PdNi2Ga (P4/mmm), -1.6% biaxial strain in the (110) plane by HSEsol → volume 12 Å³/atom
Ca2HgGe (I4/mmm, No. 139) by MACE-MPA-0 (machine-learned potential) (remark: doubtful) → volume 26 Å³/atom
V3CrW2 (Amm2, No. 38) by r2SCAN meta-GGA → volume 14 Å³/atom
Mg3Zn3S2Se4 (Cm), +1% uniaxial strain along [010] by r2SCAN meta-GGA → volume 23 Å³/atom
Ba3In2O6 (I4/mmm, No. 139) by MACE-MPA-0 (machine-learned potential) → volume 18 Å³/atom; vs experiment: volume = 17.33 Å³/atom (diffraction)
ScRhPtAu (Pmmm, No. 47) by r2SCAN meta-GGA → volume 16 Å³/atom
Sc6YGaO12 (R-3, No. 148) by HSE06 hybrid DFT → volume 12 Å³/atom
AgHg2InSeS3 (Cm, No. 8) by DFT (PBEsol) → volume 25 Å³/atom
In3Al2NAs4 (R3m, No. 160) by GFN1-xTB (tight binding) → volume 22 Å³/atom
CsCuCdS2 (Cmme, No. 67) by r2SCAN meta-GGA → volume 27 Å³/atom
gahnite (ZnAl2O4), -2.25% uniaxial strain parallel to [110] by r2SCAN meta-GGA → volume 9 Å³/atom; vs experiment: unstrained ZnAl2O4 (Fd-3m): volume = 9.46 Å³/atom (diffraction)
Li2PbF6 (P-31m) by sX-LDA → volume 10 Å³/atom